Compound & Space group & System & Method & Remark & Result & experimental value \\
\hline
Sn2Sr2As3Cl3 & Cm, no. 8 & biaxial ε∥ = -2.25%, (100) plane & rev-vdW-DF2 & - & density 4.572 g/cm³ & - \\
AlGa2Sb3 & Cm, no. 8 & - & PBE & - & density 4.887 g/cm³; mean distance to the nearest neighbour 2.690 Å; lattice constant a 16.32 Å; lattice constant b 4.394 Å; lattice constant c 10.48 Å; β of the conventional cell 105.9 ° & - \\
zinc-blende boron nitride & - & - & LDA & - & density 3.579 g/cm³; mean distance to the nearest neighbour 1.552 Å; lattice constant a 3.585 Å; mean distance from the N site to its 4 nearest neighbours 1.552 Å & density 3.48 g/cm³ (cubic, zincblende, theoretical density), a = 3.62 Å (zincblende, 298 K) \\
GaInO3 & Pnma, no. 62 & - & PBE & - & density 7.004 g/cm³; mean distance to the nearest neighbour 2.043 Å; lattice constant a 5.412 Å; lattice constant b 7.823 Å; lattice constant c 5.209 Å; mean distance from the In site to its 6 nearest neighbours 2.259 Å & - \\
Sc2AlN3 & Immm, no. 71 & - & PBE & - & density 4.147 g/cm³; mean distance to the nearest neighbour 2.141 Å; lattice constant a 3.085 Å; lattice constant b 4.466 Å; lattice constant c 9.237 Å; mean distance from the Al site to its 6 nearest neighbours 2.149 Å & - \\
BeBaTe2 & R-3m, no. 166 & - & PBEsol & - & density 5.693 g/cm³; mean distance to the nearest neighbour 2.962 Å; lattice constant a 4.265 Å; lattice constant c 22.30 Å; mean distance from the Be site to its 6 nearest neighbours 2.814 Å & - \\
TiGe2O6 & C2, no. 5 & - & PBEsol & - & density 3.498 g/cm³; lattice constant a 9.531 Å; lattice constant b 4.983 Å; lattice constant c 5.781 Å; β of the conventional cell 91.50 ° & - \\
Nb2Hf3Se8Te2 & P3m1, no. 156 & - & PBE+D3(BJ) & - & density 7.582 g/cm³; mean distance to the nearest neighbour 2.665 Å; lattice constant a 3.626 Å; lattice constant c 30.94 Å; mean distance from the Nb site to its 6 nearest neighbours 2.630 Å & - \\
VHfBa2O6 & P4/mmm, no. 123 & - & PBE & - & density 7.338 g/cm³; mean distance to the nearest neighbour 2.175 Å; lattice constant a 5.753 Å; lattice constant c 4.104 Å; mean distance from the Hf site to its 6 nearest neighbours 2.084 Å & - \\
tungsten disulfide & P42/mnm, no. 136 & - & PBEsol & - & density 7.624 g/cm³; mean distance to the nearest neighbour 2.356 Å; lattice constant a 5.836 Å; lattice constant c 3.171 Å; mean distance from the S site to its 3 nearest neighbours 2.370 Å & WS2 (C7, P63/mmc): density 7.5 g/cm³ \\
SnS2 & Fd-3m & +0.75% biaxial strain in the (001) plane & PBE & - & density 4.110 g/cm³; mean distance to the nearest neighbour 2.596 Å; shortest distance from Sn to its first shell of neighbours 2.596 Å; longest distance from Sn to its first shell of neighbours 2.610 Å; strain normal to the (001) plane -0.679 % & unstrained SnS2 (P-3m1): density 4.5 g/cm³ (288 to 298 K) \\
Pt3FeTi2 & R-3m, no. 166 & - & PBEsol & doubtful & density 13.36 g/cm³; mean distance to the nearest neighbour 2.607 Å; lattice constant a 5.190 Å; lattice constant c 11.78 Å; mean distance from the Ti site to its 16 nearest neighbours 3.002 Å & - \\
AlNbHfC & P63mc, no. 186 & - & r2SCAN & - & density 8.368 g/cm³; mean distance to the nearest neighbour 2.380 Å & - \\
cesium hexafluorosilicate & Fm-3m, no. 225 & - & PBEsol & - & density 3.920 g/cm³; mean distance to the nearest neighbour 2.033 Å; lattice constant a 8.841 Å; mean distance from the Si site to its 6 nearest neighbours 1.710 Å & a = 8.89 Å \\
Ti2LaKO6 & P4/mmm, no. 123 & - & PBEsol & - & density 5.208 g/cm³; mean distance to the nearest neighbour 2.092 Å; lattice constant a 3.887 Å; lattice constant c 7.805 Å; mean distance from the K site to its 12 nearest neighbours 2.832 Å & - \\
Zn6AgAu & R-3m, no. 166 & - & PBE & - & density 9.279 g/cm³; mean distance to the nearest neighbour 2.707 Å; lattice constant a 4.448 Å; lattice constant c 21.84 Å; mean distance from the Zn site to its first shell of neighbours 2.773 Å & - \\
Cd2MgS3 & Imm2, no. 44 & - & PBEsol & - & density 3.983 g/cm³; mean distance to the nearest neighbour 2.470 Å; lattice constant a 4.090 Å; lattice constant b 12.24 Å; lattice constant c 5.753 Å; mean distance from the S site to its 4 nearest neighbours 2.499 Å & - \\
PtAuSn6Bi2 & C2 & - & PBEsol & - & density 9.994 g/cm³; mean distance to the nearest neighbour 2.822 Å; lattice constant a 6.550 Å; lattice constant b 11.86 Å; lattice constant c 6.513 Å; β of the conventional cell 90.08 ° & - \\
Ti2PbBaO6 & Fm-3m, no. 225 & - & PBE & - & density 6.968 g/cm³; mean distance to the nearest neighbour 2.164 Å; lattice constant a 7.996 Å; mean distance from the Pb site to its 12 nearest neighbours 2.827 Å & - \\
SrCl2 & P42/mnm & - & PBE & - & density 2.557 g/cm³; mean distance to the nearest neighbour 2.920 Å; lattice constant a 6.763 Å; lattice constant c 4.502 Å; mean distance from the Sr site to its 6 nearest neighbours 2.921 Å & SrCl2 (fluorite, Fm-3m): density 3.052 g/cm³ (300 K, X-ray) \\
CsYV2O6 & P4/mmm & - & PBE & - & density 5.832 g/cm³; mean distance to the nearest neighbour 2.088 Å; lattice constant a 3.959 Å; lattice constant c 7.623 Å; mean distance from the V site to its 6 nearest neighbours 1.966 Å & - \\
Ge3C & P63mc & - & r2SCAN & - & density 5.563 g/cm³; mean distance to the nearest neighbour 2.130 Å; lattice constant a 3.611 Å; lattice constant c 12.16 Å; mean distance from the C site to its 4 nearest neighbours 2.127 Å & - \\
Cu2ClI & R-3m & - & LDA & - & density 6.590 g/cm³; mean distance to the nearest neighbour 2.595 Å; lattice constant a 3.781 Å; lattice constant c 17.67 Å; mean distance from the Cu site to its 6 nearest neighbours 2.636 Å & - \\
Zn3GeTe & Pmmm, no. 47 & - & LDA & - & density 6.260 g/cm³; mean distance to the nearest neighbour 2.513 Å; lattice constant a 4.152 Å; lattice constant b 4.881 Å; mean distance from the Ge site to its 6 nearest neighbours 2.460 Å & - \\